First-principles data

Ta3PbC in Cmcm / DFT (r2SCAN) / volume per atom: 17.0 Å^3/atom
tetragonal CsZn4As3 in P4/mmm / DFT (r2SCAN) / E_f: -0.41 eV per atom
monoclinic C6H4N2O in P21/c, under 2 GPa pressure / B1WC / calculated energy gap: 3.48 eV
tetragonal MnPd3PtNi3 in P-4m2, at the lattice parameters of MnFe3PtNi3 / PBEsol+DMFT / largest screened d-shell local moment in the paramagnetic phase: 3.384 μB / instantaneous d-shell moment (maximum over sites): 3.576 μB
trigonal HfZr2S4Se2 in P-3m1 / HSE06+BSE / lowest direct exciton binding energy: 0.234 eV / E_opt (first bright exciton): 1.726 eV / energy at which optical absorption first reaches 10 per micrometre: 1.633 eV
tetragonal TiMnRh2 in P4/mmm / DFT-PBEsol (remark: not the ground state; without LO-TO splitting) / highest Γ-point phonon frequency: 265 cm-1
trigonal Ga4NP2Sb in P3m1 / DFT-PBEsol / E_f: -0.11 eV per atom
cubic iron monoaluminide (FeAl) in Pm-3m, applied [001]–[110] shear of +3% / r2SCAN+SOC / net magnetic moment μ: 0.41 μ_B/atom
tetragonal RuCu2O5 in I4mm, ε_biax = -2.4% in the (001) plane / PBEsol+DMFT / largest screened d-shell local moment in the paramagnetic phase: 0.818 μB / instantaneous d-shell moment (maximum over sites): 1.507 μB
tetragonal CdMn2Rh3 in P4/mmm / DFT-PBEsol / net magnetic moment μ: 1.25 μ_B/atom
rhombohedral SbB4P5 in R3m / DFT-PBEsol / calculated energy gap: 0.00 eV
cubic Sn3ZrO in Pm-3m / r2SCAN+rVV10 / E_f: -0.45 eV per atom
H4CuO2Cl2 in Pmna / HSE06+D3(BJ) / calculated energy gap: 3.36 eV
tetragonal Nb5MnPt4 in P4/mmm / PET-OMat-S (machine-learned potential) / E_f: -0.48 eV per atom
orthorhombic Cu6SiGe in Pmm2, -1% strain applied along the [100] axis / LDA (VWN) / DOS near EF (about ±0.2 eV): 0.272 states/eV per atom
trigonal Hg2Pb4SeTe5 in P3m1 / DFT-PBEsol / E_f: -0.15 eV per atom
orthorhombic Ti2Br5Cl in Amm2, at the lattice parameters of Zr2Br5Cl / DFT (r2SCAN) / calculated energy gap: 0.27 eV
hexagonal TiFeAs in P-62m / PBEsol+SOC / DOS near EF (about ±0.2 eV): 0.848 states/eV per atom
rhombohedral CdGaPTe in R3m / DFT (LDA) (remark: doubtful: it includes the strain energy of another functional's geometry) / E_f: -0.21 eV per atom
rhombohedral MgAl2PbO6 in R3 / MACE-MPA-0 (machine-learned potential) / lowest Γ-point phonon frequency excluding acoustic modes (imaginary reported as negative): 156.1 cm-1
MgNi2Te3 in P6322, +1.6% biaxial strain in the (0001) plane / HISS / calculated energy gap: 0.00 eV
trigonal silver aluminum disulfide (AgAlS2) in P3m1, +1% strain applied along the [11-20] axis / hybrid DFT (HSE06) / volume per atom: 18.4 Å^3/atom; vs lab value: unstrained AgAlS2 (P3m1): volume 18.14 Å³/atom (diffraction)
Be2IrZnO6 in R-3 / MACE-MPA-0 (machine-learned potential) / E_f: -1.63 eV per atom
CuPt-ordered Ga2PAs, under 0.5 GPa pressure / DFT (LDA) / volume per atom: 20.8 Å^3/atom